Calculated properties

## trigonal Ge5C (11-20) surface (P3m1, #156), film thickness 5.7 Å
LDA results
density of states within about 0.2 eV of the Fermi energy: 0.374 states/eV per atom

## orthorhombic Sc4AlN5 (010) surface (Immm, #71), film thickness 6.6 Å
r²SCAN results
γ_surf: 1.28 J/m2

## cubic titanium (110) surface (Fm-3m, #225), film thickness 5.7 Å
PBEsol results
E_vac − EF: 3.42 eV
experiment: Ti (hcp, P63/mmc): work function 4.17 eV (298.15 K)

## trigonal Sc2VN3 (P-3m1, #164)
PET-MAD-S 1.6 (machine-learned potential) results
stiffness matrix element C44: 180.2 GPa
VRH Poisson's ratio: 0.219
polycrystalline longitudinal elastic wave velocity vl: 9.718 km/s
vt (polycrystal): 5.830 km/s
Debye temperature from elastic constants: 885.7 K

## villiaumite (sodium fluoride), neutral interstitial H (H_{i}), cell size N_atoms = 32
PW91 results
net spin magnetization integrated over the cell: 1 μ_B
largest single-site spin moment (m_max): 0.566 μ_B

## orthorhombic PtNiGeSi (100) surface (Pmn21, #31), film thickness 3.5 Å
PBE results
density of states within about 0.2 eV of the Fermi energy: 0.646 states/eV per atom

## trigonal WMo2CrN4 (P-3m1, #164)
LDA results
remark: without LO-TO splitting
highest-frequency Γ mode without LO–TO splitting: 628 cm^-1

## triclinic Al2TaNbN4O2 (P1, #1), neutral N vacancy (V_{N}) (site 4 of 4), cell size N_atoms = 30
PBE results
net spin magnetization integrated over the cell: 1 μ_B

## TlAlSSe (R3m), (11-20) surface, 7.3 Å film
PBEsol results
electron affinity (EA): 4.40 eV

## trigonal Cd6Mg5HgS6Te6 (P31m, #157)
r2SCAN+D4 results
remark: doubtful: it includes the strain energy of another functional's geometry
CdHgSTe–CdMgSTe mixing energy (P3m1 endmembers as reference): 14.98 meV/atom

## tetragonal zirconia (P42/nmc, #137)
LDA results
calculated bandgap energy: 3.92 eV
experiment: band gap 5.8 eV (tetragonal)

## tetragonal Zr3CN2 (I4/mmm, #139), B-on-N substitution (B_{N}), site fraction 1/10
SevenNet-l3i5 (machine-learned potential) results
energy of substitution: 2.03 eV

## β-silicon nitride (0001) surface (P63/m, #176), film thickness 5.8 Å
PBEsol results
γ_surf: 2.77 J/m2
experiment: Si3N4 (phase not stated): mean surface energy 1.8 J/m² (powder, clean, not oxidised)

## ZrRuSi (P-62m)
PBE results
volume per atom: 16.0 Å³ per atom
experiment: volume 15.78 Å³/atom (diffraction)

## CoNi (R-3m), (10-10) surface, 3.5 Å film
PBEsol results
avg. NN distance rNN: 2.349 Å
separation of the film's two opposite outermost atomic planes: 2.627 Å
minimum interatomic distance: 2.302 Å

## tetragonal Na4MgTe2Cl2 (100) surface (I4/mmm, #139), film thickness 8.8 Å
LDA results
E_vac − E_VBM: 4.53 eV

## monoclinic TaNbVCN2 (Pm, #6)
PBEsol results
volume per atom: 10.7 Å³ per atom

## monoclinic NbWS2Se2 (Pm, #6), isolated sheet, 1-layer
MACE-MPA-0 (machine-learned potential) results
remark: doubtful: it includes the strain energy of another functional's geometry
formation energy from the elements: -0.84 eV per atom

## cubic GaHg (001) surface (P213, #198), film thickness 5.7 Å
LDA results
E_vac − EF: 4.61 eV

## rhombohedral InGaAl2O6 (R3, #146)
PBE+D3(BJ) results
electron effective mass m*: 0.30 mₑ

## PbCdSSe (R3m), (11-20) surface, 6.3 Å film
r2SCAN+rVV10 results
calculated bandgap energy: 1.97 eV

## Sn2Pt2Se7S, isolated sheet
r²SCAN results
remark: doubtful: it includes the strain energy of another functional's geometry
E_mix (reference: SnPtS4 and SnPtSe4 sheets of the same type): 6.798 meV/atom

## monoclinic BiSbTe3 (P21/m, #11), isolated sheet, 2 monolayers
RPBE+D3 results
E_vac − E_VBM: 4.77 eV

## bcc niobium (001) surface, film thickness 6.6 Å
PBE results
γ_surf: 2.57 J/m2
experiment: Nb (Im-3m): mean surface energy 2.1 J/m² (high temperature, near melting point)

## orthorhombic YScInN3 (010) surface (Imm2, #44), film thickness 4.7 Å
r²SCAN results
electron affinity (EA): 2.14 eV

## rhombohedral CoNiGe2Si2 (R3m, #160), Al-on-Co substitution (Al_{Co}), site fraction 1/4
PBEsol results
remark: doubtful
energy of substitution: 2.60 eV

## monoclinic TaNbAl6 (010) surface (C2/m, #12), film thickness 3.9 Å
PET-OMat-S (machine-learned potential) results
γ_surf: 1.84 J/m2

## FeB-type zirconium monosilicide (010) surface, film thickness 7.6 Å
r²SCAN results
E_vac − EF: 3.51 eV

## anticotunnite sodium sulfide (001) surface, film thickness 4.2 Å
PBEsol results
avg. NN distance rNN: 2.627 Å
separation of the film's two opposite outermost atomic planes: 2.347 Å
minimum interatomic distance: 2.621 Å

## BaNCSCl (P21/m), (010) surface, 9.3 Å film
PBE results
electron affinity (EA): 1.74 eV

## orthorhombic TiIrSi2 (Pmc21, #26)
optB88-vdW results
remark: doubtful: it includes the strain energy of another functional's geometry
formation energy from the elements: -0.40 eV per atom

## monoclinic SnPb4S3Te2 (Cm, #8), neutral Pb vacancy (V_{Pb}) (site 2 of 4), supercell size: 30 atoms, reference: pure elements
MACE-MPA-0 (machine-learned potential) results
remark: doubtful: it includes the strain energy of another functional's geometry
energy of formation: 0.93 eV